Calculated properties

| Compound | Space group | System | Method | Result | experiment |
|---|---|---|---|---|---|
| Cu2STe | P-4m2 | - | DFT-r2SCAN | lowest optical phonon at the zone centre (negative if imaginary) 75.97 cm⁻¹ | - |
| Nb2In | I4/mmm | - | DFT-PBEsol | lowest optical phonon at the zone centre (negative if imaginary) 157.1 cm⁻¹ | - |
| Sn2O3 | P21/c, monoclinic | ε_biax = -2.25% in the (001) plane, all other strains zero | DFT-r2SCAN | lowest optical phonon at the zone centre (negative if imaginary) 68.95 cm⁻¹; mean electronic relative permittivity 5.882; long-wavelength refractive index (mean over directions) 2.425 | - |
| V2Zn5In | C222 | - | DFT-PBEsol | lowest optical phonon at the zone centre (negative if imaginary) 63.96 cm⁻¹ | - |
| Zr2BTe | R-3m, rhombohedral | - | DFT-r2SCAN | lowest optical phonon at the zone centre (negative if imaginary) 125.7 cm⁻¹; resistivity from phonons at 300 K (in the basal plane) 22.39 μΩ cm; resistivity from phonons at 300 K (along c) 210.7 μΩ cm; electron-phonon coupling constant λ 0.424; electrons' mean free path at 300 K 6.048 nm | - |
| rutile GeO2 | P42/mnm, tetragonal | - | r2SCAN+D3(BJ) | lowest optical phonon at the zone centre (negative if imaginary) 164.3 cm⁻¹; mean electronic relative permittivity 3.984; long-wavelength refractive index (mean over directions) 1.996; birefringence (extraordinary less ordinary index) 0.081 | electronic permittivity = 4.4 (along c), refractive index = 2.05 (tetragonal, rutile); GeO2 (hexagonal, P3121): size of the birefringence = 0.04 |
| beta-Ga2O3 | C2/m | - | DFT-PBEsol | lowest optical phonon at the zone centre (negative if imaginary) 106.0 cm⁻¹; mean lattice thermal conductivity at 300 K 16.19 W/(m K); mean lattice thermal conductivity at 300 K with a single isotope of each element 16.35 W/(m K) | thermal conductivity = 0.2 W/(cm K) (β) |
| Tl3BiSe4 | I4/mmm, tetragonal | - | DFT-PBEsol | lowest optical phonon at the zone centre (negative if imaginary) 30.73 cm⁻¹ | - |
| CaRhP | P-6m2, hexagonal | - | DFT (LDA) | lowest optical phonon at the zone centre (negative if imaginary) 156.2 cm⁻¹ | - |
| Ca2BiSb2 | Immm | - | DFT-PBEsol | lowest optical phonon at the zone centre (negative if imaginary) 47.14 cm⁻¹ | - |
| SnIrF6 | R-3, rhombohedral | - | DFT-r2SCAN | lowest optical phonon at the zone centre (negative if imaginary) 103.9 cm⁻¹ | - |
| ordered Ga0.6In0.4Bi | I-4m2, tetragonal | (100) biaxial strain, ε = +0.8% | DFT-r2SCAN | lowest optical phonon at the zone centre (negative if imaginary) 26.45 cm⁻¹ | - |
| Ta2WSiC4 | P3m1, trigonal | - | MACE-MPA-0 (machine-learned potential) | lowest optical phonon at the zone centre (negative if imaginary) 48.94 cm⁻¹ | - |
| Mg2PbGeN4 | Pmn21, orthorhombic | lattice fixed to that of Mg2SnGeN4 | DFT-PBEsol | lowest optical phonon at the zone centre (negative if imaginary) 70.37 cm⁻¹ | - |
| Ti3Si4C7 | R3m | - | BEEF-vdW | lowest optical phonon at the zone centre (negative if imaginary) 47.30 cm⁻¹ | - |
| ZrTeHBr | R3m, rhombohedral | lattice fixed to that of ZrTeHI | r2SCAN+D3(BJ) | lowest optical phonon at the zone centre (negative if imaginary) 101.9 cm⁻¹ | - |